- Lu3Ni11C4 (P6/mmm): DFT (PBE) lattice parameter along the a axis 4.950 Å, unit-cell parameter c 9.677 Å
- BaSrPbSnO6 (P3m1): DFT (PBE) ρ 5.585 g/cc, mean nearest-neighbour (NN) spacing 2.213 Å, lattice parameter along the a axis 6.209 Å, unit-cell parameter c 5.760 Å, ⟨d⟩ from the Pb site to its 6 NNs 2.217 Å
- WCoNi2 (F-43m): SevenNet-l3i5 (machine-learned potential) (remark: without LO-TO splitting) maximum zone-center phonon frequency (no LO-TO splitting) 214 cm⁻¹
- Ti3VO8 (P-4m2), +1.5% uniaxial strain along [001]: MACE-MPA-0 (machine-learned potential) atomic volume 12 A^3/atom
- Sn3Ge5 (Pm), at 0.5 GPa: r2SCAN meta-GGA N(E) within ~0.4 eV of EF 0.052 states/eV per atom
- PtAuSn2 (P-3m1): DFT (PBE) K0 94 GPa
- Ti4NbN5 (R-3m), +1.6% [0001] uniaxial strain, lateral dimensions fixed: r2SCAN meta-GGA N(E) within ~0.2 eV of EF 0.430 states/eV per atom, strain energy Es 3.649 meV/atom, applied uniaxial stress (σ > 0 for tension) 7.689 GPa
- ScAl3C3 (P63/mmc), +1% [0001] uniaxial strain, lateral dimensions fixed: CHGNet 0.3.0 (machine-learned potential) (remark: without LO-TO splitting) maximum zone-center phonon frequency (no LO-TO splitting) 649 cm⁻¹
- Pd2NiPtGe4 (Pm), biaxially strained by -1.5% in the (100) plane: DFT (PBEsol) calculated band-gap energy 0.0 eV
- 2H-SiC: GW (G₀W₀@PBE) calculated band-gap energy 3.1 eV [measured: band gap 3.2 eV (2H)]
- TaTi3Si4 (Pmmm), +1.2% biaxial strain in the (100) plane: DFT-LDA longest Ta–X distance (X = first-shell neighbor) 2.887 Å, out-of-plane strain normal to (100) -1.133 %
- InGaSb2 (P3m1): DFT (PBE) (remark: doubtful) Voigt–Reuss–Hill shear modulus 22.43 GPa, Hill-averaged Young's modulus 56.58 GPa, stiffness matrix element C11 71.32 GPa, stiffness matrix element C12 26.03 GPa, stiffness matrix element C13 18.49 GPa, stiffness matrix element C33 87.00 GPa
- HfWAlC (P-6m2): PET-OMat-S (machine-learned potential) K0 174 GPa
- CuAu-I ordered InGaAs2 (P-4m2): HSE06 hybrid DFT calculated minimum direct energy gap 0.713 eV [measured: Ga0.5In0.5As (alloy, F-43m): band gap 0.72 eV (polycrystal, 300 K, direct, n = 5e16 to 2.5e18 cm-3, photoconductivity)]
- Ca2ZrTiO6 (P4/mmm): LDA+U me* 0.56 mₑ
- BN, atomically thin sheet, ε_biax = +3% in plane: PET-MAD-S 1.6 (machine-learned potential) (remark: without LO-TO splitting) maximum zone-center phonon frequency (no LO-TO splitting) 1109 cm⁻¹
- Fe6PtNi (P4/mmm): DFT (PBEsol) atomic volume 12 A^3/atom
- Ge3P4 (P31c): PET-MAD-S 1.6 (machine-learned potential) lowest zone-centre optic mode frequency (negative when imaginary) 59.25 cm⁻¹
- GeSc2Se4 (I-4m2): DFT (PBE) hole effective mass (harmonic mean over directions) 0.497 mₑ
- CuNi7 (Fm-3m): r2SCAN meta-GGA K0 212 GPa
- CoPd (P3m1), +2.4% [0001] uniaxial strain, lateral dimensions fixed: DFT (PBE) mean nearest-neighbour (NN) spacing 2.594 Å, minimum first-shell coordination distance d_min of Co 2.454 Å, longest Co–X distance (X = first-shell neighbor) 2.704 Å
- B1 NaF: GW (G₀W₀@PBE) calculated band-gap energy 10.6 eV [measured: band gap 11.6 eV (NaCl structure)]
- Li3Ag2F5 (Immm): PBEsol+D3(BJ) me* 0.86 mₑ
- SmS (Fm-3m), +2% uniaxial strain along [110]: DFT (PBEsol) magnetic moment per atom 2.9 μB per atom
- 1T-SnSSe: PBE+D3(BJ) (remark: doubtful) average high-frequency dielectric constant 10.19
- RuNb3O8 (R-3): DFT (PBEsol) atomic volume 10 A^3/atom
- Ba2FeVO6 (Pmm2), -2.4% [100] uniaxial strain, lateral dimensions fixed: MACE-MPA-0 (machine-learned potential) strain energy Es 5.807 meV/atom, applied uniaxial stress (σ > 0 for tension) -5.926 GPa
- Pb2ZrSnO6 (I4mm), fixed Pb2TiSnO6 cell: DFT (PBEsol) mean nearest-neighbour (NN) spacing 2.100 Å, ⟨d⟩ from the Zr site to its 6 NNs 2.027 Å
- Hf2ZrWC4 (C2/m): r2SCAN meta-GGA minimum first-shell coordination distance d_min of Zr 2.304 Å, longest Zr–X distance (X = first-shell neighbor) 2.306 Å
- WO3 (P-421m), uniaxial [110] strain of +1.5%: MACE-MPA-0 (machine-learned potential) (remark: doubtful) atomic volume 15 A^3/atom [measured: unstrained WO3 (P21/c): volume 13.24 Å³/atom (diffraction)]
- NaScF4 (P-6), +1% biaxial strain in the (11-20) plane: r2SCAN meta-GGA strain energy Es 0.889 meV/atom, mean biaxial stress (tension positive) 1.641 GPa
- ZnGeS3 (R3m): rev-vdW-DF2 ΔHf -0.4 eV per atom